K2NiF4-type strontium orthotitanate, under uniaxial strain of -1% in the [100] direction
functional: LDA
strain energy: 1.143 meV atom⁻¹
uniaxial stress (+ tensile, − compressive): -2.706 GPa

titanium dioxide (Fd3̄m)
functional: r²SCAN
average volume per atom: 24.4 Å3/atom
experiment: TiO2 (P42/mnm): volume = 10.39 Å³/atom (300 K, diffraction)

N₂NbOSc (Cmmm)
functional: GGA-PBE
a: 5.509 Å
cell length b: 10.64 Å
length of lattice vector c: 5.634 Å
mass density: 3.659 g/cm³
mean NN distance: 1.957 Å
d_min(Sc–first shell): 1.873 Å

dinickel germanide (P6₃/mmc), under 10 GPa pressure
functional: LDA
average volume per atom: 10.6 Å3/atom

lead metasilicate (Pm3̄m)
functional: GGA-PBE
average volume per atom: 10.5 Å3/atom
experiment: PbSiO3 (P2/c): volume = 14.93 Å³/atom (diffraction)

silver hafnium sulfide (AgHfS₂) (R3m)
functional: GGA-PBEsol
theoretical Eg: 0.00 eV

CrO₆Sr₂Te (P1̄)
functional: PBE+U
average volume per atom: 13.4 Å3/atom

C₂Ge₂NbSi₃ (P3m1)
functional: SevenNet-l3i5 (machine-learned potential)
remark: doubtful: it includes the strain energy of another functional's geometry
heat of formation: 0.12 eV per atom